Simulation summary

Formula	Space group	System	experiment	Functional	V/N [A^3/atom]
cubic AgF6KSn	F-43m	-	-	DFT-PBE	19.5
monoclinic Ir3O8Ti	C2/m	-	-	PET-OMAD-S (machine-learned potential)	10.5
CsCl-type LiPd	Pm-3m	-	volume 13.31 Å³/atom (diffraction)	DFT-PBE	13.4
hexagonal NbSeTe	P-6m2	P-6m2 order with 5% unlike pairs	-	PBE+D3(BJ)	23.3
hexagonal CdSe	-	+1.5% uniaxial strain along [11-20]	unstrained CdSe (P63mc): volume 28.05 Å³/atom (diffraction)	DFT-PBE	30.2
orthorhombic ordered Ge0.3Si0.7	Imm2	-	-	GFN1-xTB (tight binding)	22.6
orthorhombic NiPtSi2	Pmn21	-1.2% biaxial strain in the (010) plane	-	DFT-PBE	13.7
ScRuGe	P-62m	-2.4% biaxial strain in the (0001) plane	-	DFT (LDA)	15.2
monoclinic S2Zr	P21/c	-	-	DFT-PBEsol	19.9
orthorhombic Ba3O7Ti2	Fmm2	-1% biaxial strain in the (001) plane	-	DFT-PBEsol	13.8
In3BP2As2	Pm	-	-	PET-OMat-S (machine-learned potential)	23.7
monoclinic Au3InSb	P2/m	-	-	PET-OMat-S (machine-learned potential)	23.0
tetragonal NiRuSi2	P4/mmm	at 6 GPa	-	DFT (r2SCAN)	11.4
cubic F2Sn	Fm-3m	-	F2Sn (P212121): volume 18.11 Å³/atom (diffraction)	MS2	16.2
L12 AuCu3	-	-	volume 13.08 Å³/atom (diffraction)	LAK	13.9
hcp Ni	P63/mmc	-	Ni (Fm-3m): volume 10.94 Å³/atom (293 K, diffraction)	DFT-PBE	10.9